{"formula": "hcp Ru", "sg": "P63/mmc", "xc": "PBE+rVV10L", "density of states within about 0.2 eV of the Fermi energy [states/eV per atom]": 0.797}
{"formula": "zinc-blende ZnS", "sg": "F-43m", "case": "Br substituting for S, 1 in 16", "xc": "DFT-r2SCAN", "remark": "doubtful", "substitution energy E_sub [eV]": 2.38}
{"formula": "monoclinic Al₂In₂P₂AsSb", "sg": "Pm, monoclinic", "xc": "DFT-r2SCAN", "hole conductivity effective mass (directional harmonic mean) [mₑ]": 0.194, "largest normal-mode wavenumber at the simulation cell's Brillouin-zone center [1/cm]": 403.6, "formation energy referenced to the Pm phases of In₄P₂AsSb and Al₄P₂AsSb [meV per atom]": 15.01}
{"formula": "rhombohedral MgZnSe₂ (11-20) surface", "sg": "R3m, rhombohedral", "case": "film thickness 16.6 Å", "xc": "DFT-PBE", "specific surface energy [J m-2]": 0.36}
{"formula": "orthorhombic nickel germanide (100) surface", "sg": "Pnma, orthorhombic", "case": "film thickness 5.3 Å", "xc": "PET-OMat-S (machine-learned potential)", "specific surface energy [J m-2]": 1.52}
{"formula": "SnGeSeTe", "sg": "R3m", "xc": "DFT-HSE06", "calculated largest gap near E_F [eV]": 0.733, "calculated electronic gap between occupied and empty levels [eV]": 0.733}
{"formula": "CsAgF3 perovskite", "sg": "I4/mcm", "case": "O substituting for F (5-fold site), 16.7% O", "xc": "DFT-PBE", "density of states within about 0.4 eV of the Fermi energy [states/eV per atom]": 0.471}
{"formula": "rutile tin dioxide (001) surface", "sg": "P4₂/mnm, tetragonal", "case": "film thickness 4.9 Å", "xc": "DFT-r2SCAN", "remark": "doubtful: it includes the strain energy of another functional's geometry", "specific surface energy [J m-2]": 2.40}
{"formula": "Zr2IrAuSn2", "sg": "R3m", "xc": "MACE-MPA-0 (machine-learned potential)", "lowest optical phonon frequency at Γ (imaginary shown as negative) [1/cm]": 62.04}
{"formula": "gallium(II) sulfide (GaS)", "case": "point defect Sn_Ga in a sheet, 1 out of 18", "xc": "HSE03", "calculated largest gap near E_F [eV]": 1.911, "calculated electronic gap between occupied and empty levels [eV]": 0.335, "maximum site-projected spin moment [Bohr magnetons]": 0.162}
{"formula": "cubic Ca₄Mg₃PbGe₄", "sg": "P-43m, cubic", "xc": "SevenNet-l3i5 (machine-learned potential)", "formation enthalpy [eV/atom]": -0.46}
{"formula": "tetragonal Sc₂S₂Se (100) surface", "sg": "I-4m2, tetragonal", "case": "film thickness 7.6 Å", "xc": "DFT (LDA)", "⟨d_NN⟩ [Å]": 2.455, "z_max − z_min of the slab's atomic positions [Å]": 6.181, "minimum atomic pair distance r_min [Å]": 2.312}
{"formula": "SnGe7Si4", "sg": "P3m1", "case": "neutral Ge-on-Si antisite (site 1 of 4), 36-atom cell", "xc": "DFT-PBEsol", "calculated electronic gap between occupied and empty levels [eV]": 0.000}
{"formula": "monoclinic Hf₂ZrTi₂N₅", "sg": "C2/m, monoclinic", "case": "point defect Mo_Ti, 1 out of 6", "xc": "DFT-PBEsol", "density of states within about 0.4 eV of the Fermi energy [states/eV per atom]": 0.366}
{"formula": "antifluorite magnesium germanide", "sg": "Fm-3m, cubic", "case": "neutral point defect V_Mg, 24-atom supercell", "xc": "DFT-PBEsol", "calculated electronic gap between occupied and empty levels [eV]": 0.000}
{"formula": "ferroelectric lithium niobate", "sg": "R3c, rhombohedral", "xc": "PET-OMat-S (machine-learned potential)", "B_0 [GPa]": 105, "measured": "bulk modulus = 112 GPa"}
{"formula": "orthorhombic SnGeSe₂", "sg": "Pmc2₁, orthorhombic", "case": "neutral point defect Geᵢ, 32-atom supercell", "xc": "rev-vdW-DF2", "largest atomic shift in the host crystal [Å]": 1.192}
{"formula": "trigonal platinum disulfide (PtS₂)", "sg": "P-3m1, trigonal", "case": "2D sheet, 3-layer slab", "xc": "PBE+D3(BJ)", "calculated band gap E_g [eV]": 0.53, "measured": "PtS2 (P-3m1): optical gap = 1.6 eV (nanostructure, 1 layer)"}
{"formula": "orthorhombic distrontium cuprate (Sr₂CuO₃)", "sg": "Immm, orthorhombic", "case": "(010)-oriented surface, film thickness 7.8 Å", "xc": "DFT-PBE", "calculated minimum direct band gap [eV]": 0.772, "measured": "bulk Sr2CuO3 (single-chain cuprate, Immm): band gap = 1.5 eV"}
{"formula": "monoclinic Ge₄S₂SeTe (010) surface", "sg": "Cm, monoclinic", "case": "film thickness 9.9 Å", "xc": "HSE06@PBE", "VBM depth below vacuum [eV]": 4.98}
{"formula": "rhombohedral Hf₂Zr₂N₃ (11-20) surface", "sg": "R3m, rhombohedral", "case": "film thickness 8.0 Å", "xc": "DFT-PBE", "vacuum work function [eV]": 3.39}
{"formula": "tetragonal Ba₃CaZr₄O₁₂", "sg": "P-42m, tetragonal", "xc": "DFT-r2SCAN", "remark": "doubtful", "hole conductivity effective mass (directional harmonic mean) [mₑ]": 3.222}
{"formula": "trigonal In₂GaNAs₂", "sg": "P3m1, trigonal", "case": "neutral point defect N_As (next to 4 In), vs. pure elements, 24 atoms/cell", "xc": "DFT-PBE", "formation energy E_f [eV]": 0.86}
{"formula": "tetragonal MnFeCo₂", "sg": "P4/mmm, tetragonal", "xc": "DFT-PBEsol", "volume [Å3/atom]": 11.2}